{"formula": "trigonal Cr4Zn2CP", "sg": "P-3m1", "xc": "LDA", "remark": "doubtful", "magnetization M [Bohr magnetons per atom]": 0.00}
{"formula": "YNbGe", "sg": "I4/mmm", "xc": "PET-MAD-S 1.6 (machine-learned potential)", "modulus of rigidity (Hill average) [GPa]": 53.44, "VRH Young's modulus [GPa]": 133.9, "single-crystal elastic constant C11 [GPa]": 139.2, "single-crystal elastic constant C12 [GPa]": 96.88, "single-crystal elastic constant C13 [GPa]": 49.05, "single-crystal elastic constant C33 [GPa]": 149.4}
{"formula": "trigonal WSeTe", "sg": "P3m1", "case": "on the lattice of PtSeTe", "xc": "rev-vdW-DF2", "mean density of states in a window of roughly ±0.2 eV centred on EF [states/eV per atom]": 0.869}
{"formula": "orthorhombic Hg2Mg3Se4Te", "sg": "Imm2", "xc": "HSE06", "calculated band-gap energy [eV]": 1.14}
{"formula": "CsLuZnF6", "sg": "P312", "xc": "PET-MAD-S 1.6+D3(BJ) (machine-learned potential)", "ΔEf [eV per atom]": -3.48}
{"formula": "InGeP", "sg": "P3m1", "case": "+1.5% biaxial strain in the (0001) plane", "xc": "HSE06", "calculated band-gap energy [eV]": 0.56}
{"formula": "orthorhombic Zr2Si (zirconium silicide)", "sg": "Pnma", "case": "+1.2% biaxial strain in the (001) plane", "xc": "LDA", "mean density of states in a window of roughly ±0.4 eV centred on EF [states/eV per atom]": 0.987}
{"formula": "Pb4Se3Te", "case": "sheet", "xc": "HSE06", "remark": "doubtful", "valence band maximum below the vacuum level [eV]": 4.58}
{"formula": "Au8Al", "sg": "C2/m", "xc": "PBEsol", "lattice constant a [Å]": 9.505, "unit cell dimension b [Å]": 8.643, "length of lattice vector c [Å]": 4.129, "theoretical density [g/cm3]": 17.38, "⟨dNN⟩ [Å]": 2.814, "interaxial angle β in the conventional cell [°]": 115.4}
{"formula": "rhombohedral Sr3Cr2O8 (strontium chromium oxide)", "sg": "R-3m", "case": "+0.75% uniaxial strain along [0001]", "xc": "MACE-MPA-0 (machine-learned potential)", "average volume per atom [Å3/atom]": 14.5, "observed": "unstrained Sr3Cr2O8 (R-3m): volume 13.89 Å³/atom (diffraction)"}
{"formula": "Mn3Fe2Co2", "sg": "R3m", "case": "-0.5% biaxial strain in the (0001) plane", "xc": "r2SCAN+rVV10", "calculated band-gap energy [eV]": 0.00}
{"formula": "B4P2AsSb", "sg": "P3m1", "xc": "PBEsol", "calculated band-gap energy [eV]": 0.00}
{"formula": "L10 NiFe", "sg": "P4/mmm", "case": "+3.38% shear strain between [100] and [001]", "xc": "PBEsol", "mean density of states in a window of roughly ±0.2 eV centred on EF [states/eV per atom]": 0.648, "average vF [10⁵ m/s]": 4.482, "spin polarization near EF [%]": -31.36, "highest spin moment of any atom [μ_B]": 2.531, "elastic strain energy [meV per atom]": 5.645, "τ [GPa]": 4.926, "observed": "unstrained Fe0.5Ni0.5 (alloy, Fm-3m): ordered moment 2.54 μB (single crystal, for Fe, 300 K, disordered, neutron scattering)"}
{"formula": "cubic Kr", "sg": "Fm-3m", "xc": "HSE06+BSE", "lowest optically allowed excitonic transition energy [eV]": 6.593}
{"formula": "triclinic InSeCl7", "sg": "P1", "xc": "rev-vdW-DF2", "average volume per atom [Å3/atom]": 27.9}
{"formula": "polydymite (Ni3S4)", "case": "at 4 GPa", "xc": "PBEsol", "mean density of states in a window of roughly ±0.4 eV centred on EF [states/eV per atom]": 0.598}